formula & space group & system & functional & remark & result & experiment \\
\hline
Si3GeC2 & Cc, #9 & (0 1 0) facet, 10.1 Å film & MS2 & doubtful: it includes the strain energy of another functional's geometry & surface energy per unit area 1.60 J m⁻² & - \\
Nb3Se2S4 & P1, #1 & two-dimensional (2D) nanosheet, 1 layer & PBE+D3(BJ) & - & average distance from each atom to its closest neighbor 2.497 Å; thickness t measured between outermost atomic centres 3.501 Å; unit cell dimension a 5.793 Å & - \\
Al2GaAs3 & I-4m2 & (100) surface, 6.0 Å film & PBEsol & - & surface energy per unit area 0.82 J m⁻² & - \\
Li3Al2 intermetallic & - & (10-11) surface slab, about 11 Å thick ({411} on the underlying cubic axes), with Cd for the outermost Li & PBEsol & - & average distance from each atom to its closest neighbor 2.712 Å; thickness t measured between outermost atomic centres 10.51 Å; substituent–host nearest-neighbor distance in the film 2.667 Å & - \\
SnGe3Si8 & P3m1, #156 & neutral Ge monovacancy (VGe) (site 2 of 3), 36-atom cell & PW91 & - & maximum atom-resolved spin moment 0.000 μB & - \\
NbSiC2 & R3m & (11-20) surface, 8.0 Å film & AM05 & - & D(E) averaged from about 0.2 eV below to about 0.2 eV above EF 0.293 states/eV per atom & - \\
GeSi2N4 & P21/m & (010) surface, 7.5 Å film & WC & - & IP 5.86 eV & - \\
vanadium tin sulfide (VSnS4) & C2/m, #12 & two-dimensional (2D) nanosheet, 1 layer & rVV10 & - & D(E) averaged from about 0.2 eV below to about 0.2 eV above EF 0.449 states/eV per atom; spin polarisation near the Fermi level 72.90 %; maximum atom-resolved spin moment 0.759 μB & - \\
gallium aluminum fluoride (GaAl2F9) & Cmmm, #65 & substitutional Cl impurity at the F site (ClF) (site 4 of 4), 1 in 18 & PBE & doubtful: it includes the strain energy of another functional's geometry & substitution energy E_sub 3.87 eV & - \\
In2AlP2As & P3m1, #156 & (11-20) facet, 8.3 Å film & HSE06@PBE & - & conduction band minimum below the vacuum level 3.72 eV & - \\
Ca3Hg2 intermetallic & P4/mbm, #127 & (1 0 0) facet, 16.7 Å film & PBEsol & - & surface energy per unit area 0.74 J m⁻² & - \\
TaNbAsP & Imm2, #44 & - & LDA & - & cell volume per atom 16.1 Å³ per atom & - \\
gallium telluride (GaTe) & - & neutral Ga monovacancy (VGa) (site 3 of 3) in a sheet, 36-atom cell & HSE03 & doubtful & IP 5.36 eV & - \\
FeSi-type RuSi & P213 & Al substituting for Si, 1 in 16 & PBE & doubtful: it includes the strain energy of another functional's geometry & substitution energy E_sub 0.06 eV & - \\
hafnium sulfide (HfS2) & P6_3/mmc, #194 & two-dimensional (2D) nanosheet, 2 layers & r2SCAN & - & conduction band minimum below the vacuum level 5.92 eV & - \\
GeCr2SiTe6 & R3 & sheet, 1 layer & HSEsol & - & IP 5.29 eV & - \\
TaNb2CN2 & Imm2, #44 & (0 1 0) facet, 6.6 Å film & r2SCAN & - & D(E) averaged from about 0.2 eV below to about 0.2 eV above EF 0.488 states/eV per atom & - \\
orthorhombic GeSe & - & two-dimensional (2D) nanosheet, 4 layers & LDA & - & theoretical Eg (direct) 0.794 eV & GeSe (Pnma): smallest direct gap = 1.52 eV (nanostructure, 4 layers, diffuse reflectance) \\
AlB2-type ZrB2 & P6/mmm, #191 & (11-20) facet, 4.7 Å film & PBE & - & work function 3.97 eV & ZrB2 (P6/mmm): work function = 3.74 eV (298 K) \\
hafnium zirconium titanium selenide (HfZrTi2Se8) & Pm, #6 & neutral Ti monovacancy (VTi) (site 1 of 2), 24-atom cell, from the pure elements & MACE-MPA-0+D3(BJ) (machine-learned potential) & - & energy of formation 4.16 eV & - \\
scandium gallium oxide (ScGaO3) & R3c, #161 & (11-20) facet, 7.7 Å film & LDA & - & theoretical Eg (direct) 2.813 eV & - \\
Ta3Mo3Al2C4 & P3m1 & - & PBEsol & - & E_f -0.45 eV atom⁻¹ & - \\
Sr2Pb2ZrSnTi2O12 & I4mm, #107 & - & r2SCAN & doubtful: it includes the strain energy of another functional's geometry & E_f -2.82 eV atom⁻¹ & - \\
HfSiC2 & R3m, #160 & (11-20) facet, 8.3 Å film & PET-MAD-S 1.6 (machine-learned potential) & - & surface energy per unit area 1.63 J m⁻² & - \\
mercury zinc telluride (HgZn4Te5) & Cm, #8 & neutral Hg-on-Te antisite (HgTe) (site 1 of 5), 30-atom cell, from the pure elements & vdW-DF & doubtful: it includes the strain energy of another functional's geometry & energy of formation 3.01 eV & - \\
ZrSnHf2Si4O16 & Immm, #71 & neutral O monovacancy (VO) (site 2 of 5), 24-atom cell, from the pure elements & PBE & - & energy of formation 5.70 eV & - \\
hafnium tin oxide (HfSnO4) & Cmmm, #65 & substitutional In impurity at the Hf site (InHf), under -0.8% of biaxial strain in the (010) plane ({110} on the underlying tetragonal axes), 1 in 4 & MACE-MPA-0+D3(BJ) (machine-learned potential) & - & substitution energy E_sub 7.33 eV & - \\
rhombohedral Ca3SiO5 & R3m, #160 & substitutional As impurity at the O site (AsO) (site 1 of 9), 1 in 15 & HSE06 & - & theoretical largest spacing between adjacent energy levels near the Fermi level 3.411 eV; theoretical gap between the highest occupied and lowest unoccupied levels 0.000 eV; net μ_spin per cell 1 μB; maximum atom-resolved spin moment 0.388 μB & - \\
Mg6SiGe2 & Immm, #71 & - & PBEsol & - & bulk modulus B0 55 GPa & - \\
Sn2Si4C5Ge & Pm & neutral Li interstitial, 24-atom cell, from the pure elements & PBEsol & - & energy of formation -0.24 eV & - \\
TiAs & P63/mmc & - & PET-OMat-S (machine-learned potential) & - & E_f -0.91 eV atom⁻¹ & - \\
ZnAsS & Pnma & - & PBEsol & - & D(E) averaged from about 0.4 eV below to about 0.4 eV above EF 0.213 states/eV per atom & - \\